Crystal, Space group, System, Theory, Remark, Result, experimental value
Mn4SnN4, #215, -, PBEsol, doubtful, mean atomic volume 12.5 Å³ per atom, -
WMoO6, Amm2, +2.25% shear strain between [010] and [001], HSE06, -, calculated minimum direct band gap 2.680 eV, -
Mg3GaAs, Pm-3m, -, PET-MAD-S 1.6 (machine-learned potential), -, incompressibility 38 GPa, -
ZrGeO4, P2/c, -, rigid-ion Morse (force field), -, mean atomic volume 12.2 Å³ per atom, ZrGeO4 (I41/a): volume = 10.41 Å³/atom (diffraction)
HfTaN2, #187, -, LDA, -, DOS within ~0.2 eV of EF 0.329 states/eV per atom, -
HfTiZr2O8, #111, -, HSE06, -, calculated energy gap 5.07 eV, -
FeCoNi, Imm2, +1% uniaxial strain along [010], LDA, -, magnetization M 1.63 μB per atom, "unstrained Fe0.333Co0.333Ni0.333 (alloy, Fm-3m): saturation moment per atom = 1.702 μB (5 K, SQUID magnetometry)"
Sr2ZrSnO6, Amm2, -, PBEsol, -, mean atomic volume 13.8 Å³ per atom, -